Ir / revPBE / bulk elastic modulus: 338 GPa; vs experimental value: bulk modulus = 355 GPa (fcc, 300 K)
trigonal TiPtSSe$_3$ (P3m1), lattice fixed to that of SnPtSSe$_3$ / r2SCAN+D3(BJ) / average nearest-neighbour interatomic distance: 2.520 Å / average Ti-site bond length (6 nearest neighbors): 2.549 Å
hexagonal TiCoGe (P$\bar{6}$2m), +1.5% (0001) biaxial strain, out-of-plane dimension fixed / DFT (PBE) / net magnetization: 0.11 μB per atom
Cs4As3Cl3 (Cm) / DFT (PBE) / calculated smallest valence-to-conduction band gap at the same k-point: 0.455 eV
ZrTaV2N4 (R-3m) / PET-OMAD-S (machine-learned potential) / C$_{44}$: 182.2 GPa / Voigt-Reuss-Hill Poisson ratio ν$_{VRH}$: 0.333 / v$_L$ (polycrystal): 6.787 km s⁻¹ / polycrystalline shear wave velocity: 3.394 km s⁻¹ / Debye temperature from elastic constants: 530.0 K
trigonal YTiZr$_2$ (P3m1), (0001) plane strained biaxially by -0.5% / r2SCAN meta-GGA / electronic density of states near the Fermi level (within about 0.4 eV): 1.150 states/eV per atom
rhombohedral KNbO3 (R3m) / DFT (PBE) (remark: without LO-TO splitting) / ω$_{max}$(Γ): 586 cm-1; vs experimental value: highest zone-centre phonon = 600 cm⁻¹ (A1(TO) frequency)
cubic MoOs$_2$Al (Fm$\bar{3}$m) / DFT (PBE) / electronic density of states near the Fermi level (within about 0.2 eV): 0.615 states/eV per atom / average Fermi velocity: 3.545 10⁵ m/s / Hill-averaged shear modulus G$_H$: 116.5 GPa / Hill Young's modulus E$_H$: 307.2 GPa / C$_{11}$: 399.4 GPa / C$_{12}$: 223.8 GPa
rhombohedral Pb$_2$ZrTiO$_6$ (R3m), (0001) plane strained biaxially by -0.5% / mBJ / calculated bandgap energy: 3.17 eV
Rh / PW91 / C$_{44}$: 179.5 GPa / Voigt-Reuss-Hill Poisson ratio ν$_{VRH}$: 0.256 / v$_L$ (polycrystal): 6.129 km s⁻¹ / polycrystalline shear wave velocity: 3.510 km s⁻¹ / Debye temperature from elastic constants: 480.4 K; vs experimental value: C44 = 184 GPa (single crystal), Poisson's ratio = 0.26 (polycrystal, 295 K), longitudinal speed of sound = 6 km/s (polycrystal), transverse speed of sound = 3.64 km/s, Debye temperature = 480 K (low-temperature value)
beta-cristobalite SiO$_2$ (I$\bar{4}$2d), (001) plane strained biaxially by +1% / GW (G0W0@PBE) / calculated bandgap energy: 8.80 eV; vs experimental value: unstrained SiO2 (amorphous): band gap = 8.9 eV (approximate)
reidite (ZrSiO4) (I41/a), +1% biaxial strain in the (100) plane / PBE0@PBE / calculated bandgap energy: 7.08 eV; vs experimental value: unstrained ZrSiO4 (phase not stated): band gap = 6.5 eV (approximate)
tetragonal CoNiSn$_4$ (P4/mmm) / MACE-MPA-0 (machine-learned potential) / atomic volume: 20.2 Å³ per atom
trigonal ordered Sn$_{0.5}$Si$_{0.5}$C (P3m1), P3m1 ordered phase, 38% dissimilar pairs / HSE06 hybrid DFT / calculated bandgap energy: 1.95 eV
akimotoite (MgSiO$_3$) / GW (G0W0@PBE) / calculated smallest valence-to-conduction band gap at the same k-point: 8.562 eV; vs experimental value: MgSiO3 (enstatite, Pbca): band gap = 8.8 eV (300 K, normal-incidence specular reflectance)
monoclinic Ga$_2$NP (Cm) / DFT-LDA / electronic density of states near the Fermi level (within about 0.4 eV): 0.020 states/eV per atom
cubic PtMn$_3$ (Pm$\bar{3}$m) / SevenNet-l3i5 (machine-learned potential) / Hill-averaged shear modulus G$_H$: 82.70 GPa / Hill Young's modulus E$_H$: 224.5 GPa / C$_{11}$: 320.4 GPa / C$_{12}$: 233.4 GPa / C$_{44}$: 127.0 GPa / Voigt-Reuss-Hill Poisson ratio ν$_{VRH}$: 0.357
CuAl (Pm-3m) / DFT (PBEsol) / electronic density of states near the Fermi level (within about 0.2 eV): 0.322 states/eV per atom / average Fermi velocity: 8.945 10⁵ m/s
tetragonal ordered Sn$_{0.5}$Ge$_{1.5}$Pb (I$\bar{4}$m2) / MACE-MPA-0 (machine-learned potential) / softest optical mode frequency at q = 0 (negative if unstable): 33.16 cm-1
orthorhombic SnSi$_2$Ge$_3$ (Imm2) / GFN1-xTB (tight binding) / Hill-averaged shear modulus G$_H$: 33.68 GPa / Hill Young's modulus E$_H$: 87.85 GPa / Voigt-Reuss-Hill Poisson ratio ν$_{VRH}$: 0.304 / hardness (Vickers, empirical estimate): 5.085 GPa / v$_L$ (polycrystal): 5.187 km s⁻¹ / polycrystalline shear wave velocity: 2.751 km s⁻¹
monoclinic ordered Sn$_{0.5}$Si$_{0.5}$O$_2$ (P2), lattice fixed to that of TiSiO$_4$ / DFT (PBE) (remark: doubtful) / hole effective mass m$_h$* harmonically averaged over directions: 5.186 m_0
trigonal ordered AlSe$_{0.75}$S$_{0.25}$ (P3m1) / PBE+D3(BJ) / C$_{13}$: 9.48 GPa / C$_{33}$: 36.99 GPa / C$_{44}$: 8.47 GPa
rutile GeO$_2$, (110) plane strained biaxially by +1.5% / HSE06@PBE / calculated smallest valence-to-conduction band gap at the same k-point: 2.562 eV; vs experimental value: unstrained GeO2 (rutile, P42/mnm): band gap = 4.68 eV (10 K, optical absorption)
GeBiSbTe₄, two-dimensional crystal / DFT-LDA / electron affinity χ: 4.48 eV
TiRu3O8 (C2/m) / MACE-MPA-0 (machine-learned potential) / Hill-averaged shear modulus G$_H$: 64.21 GPa / Hill Young's modulus E$_H$: 175.2 GPa / Voigt-Reuss-Hill Poisson ratio ν$_{VRH}$: 0.364 / v$_L$ (polycrystal): 7.037 km s⁻¹ / polycrystalline shear wave velocity: 3.252 km s⁻¹ / Debye temperature from elastic constants: 491.6 K
ScNi6Si6 (P6/mmm) / DFT (PBE) / unit-cell parameter a: 4.934 Å / lattice parameter c: 7.590 Å
rhombohedral MgGeN$_2$ (R$\bar{3}$m) / DFT (PBE) (remark: without LO-TO splitting) / ω$_{max}$(Γ): 652 cm-1
rock-salt YN (Fm-3m), -3% uniaxial strain along [110] / r2SCAN meta-GGA / calculated bandgap energy: 0.38 eV; vs experimental value: unstrained YN (Fm-3m): band gap = 1.5 eV
rhombohedral CdCl$_2$ (R$\bar{3}$m) / vdW-DF-cx / ω$_{max}$(Γ) of the simulation cell: 236.3 cm-1
PbSiP2 (R3m), at 2 GPa / rVV10 / atomic volume: 25.2 Å³ per atom
trigonal Al$_3$P$_2$As (P3m1) / AM05 / atomic volume: 21.3 Å³ per atom
FeSb (P63/mmc), spins alternating (0001) planes / DFT (PBE) / unit-cell parameter a: 3.964 Å / lattice parameter c: 5.026 Å / ρ: 8.625 g/cm3 / average nearest-neighbour interatomic distance: 2.562 Å; vs experimental value: FeSb (NiAs type, P63/mmc): a = 4.072, c = 5.14 Å (298 K); FeSb (hexagonal, P63/mmc): density = 8.05 g/cm³ (X-ray diffraction)